| crystal | space group | case | theory | remark | result | measured |
|---|---|---|---|---|---|---|
| LaBiIn2O6 | Imm2, no. 44 | - | optB88-vdW | - | V/N 15 Å³/atom | - |
| Sr4CdHgAs4 | Cm, no. 8 | - | HSE06 | - | lattice parameter a 16.96 Å; cell parameter along the b axis 4.462 Å; c 7.664 Å; D_calc 5.514 g/cm^3; ⟨d_NN⟩ 2.886 Å; β (conventional cell) 90.09 ° | - |
| Ta2CoAl3 | R-3m | at 10 GPa | BEEF-vdW | - | computed band gap 0.0 eV | - |
| V3Pd | Pm-3n | on the lattice of V3Ni | r2SCAN+rVV10 | - | near-Fermi-level density of states (DOS, window half-width ≈ 0.2 eV) 1.449 states/eV per atom | - |
| Y6MoO12 | R-3, no. 148 | - | LDA | doubtful | electron effective mass 3.22 m_e | - |
| CdS | P42/mnm, no. 136 | -3.6% uniaxial strain along [110] | r2SCAN+D4 | - | ΔE vs. the undeformed cell 4.122 meV atom⁻¹; applied uniaxial stress (σ > 0 for tension) -1.338 GPa | - |
| BiNbO4 | Cm | - | r2SCAN | - | ε_s 19 | BiNbO4 (Pnna): static permittivity 42 (with 0.75 wt% of V₂O₅ added, by microwave dielectric measurement, on a polycrystal over 94% dense) |
| Zr3Nb2MoN6 | P3m1, no. 156 | - | BLYP | - | near-Fermi-level density of states (DOS, window half-width ≈ 0.4 eV) 0.413 states/eV per atom | - |